PBEsol+DMFT predicts that Al3AgCo2 [P4/mmm, tetragonal] has a computed band gap of 0.00 eV.
HSE12 predicts that TiS2 [P6_3mc, hexagonal] has a computed band gap of 0.96 eV. As measured, TiS2 (1T, P-3m1) has a band gap of 0.17 eV.
LDA gives Hf3Si2 [P4/mbm, tetragonal] (+1% biaxial strain in the (001) plane, other dimensions held) a computed band gap of 0.00 eV.
HSE06 gives Sr6S5 [C2/m] (on the lattice of Ca6S5) a computed band gap of 0.37 eV.
PBEsol predicts that SnHgCu2Se3Te [Cm, monoclinic] (-0.5% biaxial strain in the (010) plane) has a computed band gap of 0.00 eV.
HSE06 gives AlAuIrZr [F-43m, cubic] a computed band gap of 0.00 eV.
evGW0@r2SCAN gives Li6OTe2 [P-3m1, trigonal] a computed band gap of 2.85 eV.
RS-DDH predicts that cubic MgO2 has a computed band gap of 8.18 eV. When MgO2 (Pa-3) is measured, the optical gap is 4.41 eV (nanostructure, UV-Vis absorption).